DFT results

| compound | space group | case | expt. | functional | remark | result |
|---|---|---|---|---|---|---|
| B2 AgMg | #221 | at p = 2 GPa | AgMg (Pm-3m) at ambient pressure: volume 17.64 Å³/atom (diffraction) | PBEsol | - | cell volume per atom 17.2 Å^3/atom |
| rhombohedral BiAu5 | #155 | - | - | r2SCAN+D3(BJ) | doubtful | density of states within about 0.2 eV of the Fermi energy 0.231 states/eV per atom |
| cubic CaF2 | #225 | -0.5% [001] uniaxial strain | unstrained CaF2 (cubic, Fm-3m): density 3.18 g/cm³ (293 K) | PBE | - | crystal density 3.099 g/cm3; mean distance to the closest neighbouring atom 2.386 Å; shortest bond length from Ca to its first coordination sphere 2.386 Å; longest Ca–neighbour distance in the first coordination sphere 2.386 Å; ⟨ε_⊥⟩ 0.106 % |
| tetragonal ordered Sn0.5Ge2.5Pb2 | #82 | - | - | PET-OMAD-S (machine-learned potential) | - | cell volume per atom 31.0 Å^3/atom |
| SiS2-type BeI2 | - | - | - | MACE-MPA-0+D3(BJ) (machine-learned potential) | - | lowest optical-branch frequency at the BZ center (negative for an imaginary mode) 48.98 cm^-1 |
| cubic BiZrBaNaO6 | #216 | - | - | r²SCAN | - | theoretical minimum direct band gap 1.823 eV |
| hexagonal WC | #187 | (0001) in-plane biaxial strain of -3% | - | PBEsol | without LO-TO splitting | highest-frequency Γ mode without LO–TO splitting 655 cm^-1 |
| orthorhombic ReWO6 | #65 | - | - | r²SCAN | - | crystal density 6.514 g/cm3; mean distance to the closest neighbouring atom 1.887 Å; lattice constant a 7.367 Å; unit-cell edge length b 12.77 Å; cell parameter along the c axis 7.578 Å; average Re-site bond length (6 nearest neighbors) 1.885 Å |
| MoSSe | - | atomically thin sheet, uniaxial strain of +0.8% in the sheet plane, transverse to the shortest primitive vector | - | HSE06@PBE | doubtful | valence band maximum below the vacuum level 6.12 eV |
| monoclinic Ga3P2As | #9 | - | - | PBEsol | - | average Ga-site bond length (4 nearest neighbors) 2.386 Å |
| rhombohedral ordered Sn0.125Si0.875C | #160 | - | - | GFN1-xTB (tight binding) | - | theoretical minimum direct band gap 2.609 eV |
| orthorhombic W7Ta | #65 | - | - | r²SCAN | - | formation energy -0.03 eV per atom |
| Fe3GaN | Pm-3m | - | - | LDA | - | density of states within about 0.2 eV of the Fermi energy 1.065 states/eV per atom |
| trigonal Mo2W2SeTe7 | #156 | - | - | rVV10 | - | theoretical bandgap energy 0.43 eV |
| triclinic HgK | #2 | (001) in-plane biaxial strain of -1.5% | HgK (P-1): a = 6.59, b = 6.76, c = 7.06 Å (X-ray diffraction, on the paper's own axes); unstrained HgK (HgK type, triclinic, P-1): density 5.47 g/cm³ | PBEsol | - | lattice constant a 6.457 Å; unit-cell edge length b 6.589 Å; cell parameter along the c axis 7.051 Å; crystal density 5.648 g/cm3; mean distance to the closest neighbouring atom 3.221 Å; shortest bond length from K to its first coordination sphere 3.456 Å |
| thenardite (Na2SO4) | - | (001) in-plane biaxial strain of +1.5% | - | r²SCAN | doubtful | hole effective mass m_h* harmonically averaged over directions 5.927 mₑ |
| HfNb3O8 | Cmmm | +1.6% uniaxial strain along [100], other dimensions held | - | PBE | - | density of states within about 0.4 eV of the Fermi energy 0.550 states/eV per atom |
| HgB2ZrO6 | R-3 | - | - | revTPSS | doubtful: it includes the strain energy of another functional's geometry | formation energy -2.24 eV per atom |
| tetragonal Al2GaSb3 | #119 | - | - | r²SCAN | - | compression modulus 55 GPa |
| GePb3C4 | R3m | at 15 GPa | - | PBEsol | - | cell volume per atom 14.4 Å^3/atom |
| monoclinic Ir2LiNaO4 | #10 | (010) in-plane biaxial strain of -1.2% | - | PBE | - | energy difference ΔE with respect to the unstrained lattice 2.399 meV atom⁻¹; mean biaxial stress (tension positive) -2.789 GPa; hole effective mass m_h* harmonically averaged over directions 2.668 mₑ |
| monoclinic TiLa2MgO6 | #14 | at p = 12 GPa | - | vdW-DF2 | - | conduction-band effective mass 2.00 mₑ |
| Ni3Cu | I4/mmm | +3% uniaxial strain along [110] | - | PBE | - | ⟨ε_⊥⟩ -0.945 % |
| orthorhombic Ge2CSe6 | #21 | - | - | PBE | - | crystal density 3.754 g/cm3; mean distance to the closest neighbouring atom 2.197 Å; lattice constant a 6.501 Å; unit-cell edge length b 12.33 Å; cell parameter along the c axis 6.966 Å; average distance from the Se site to its first coordination shell 2.219 Å |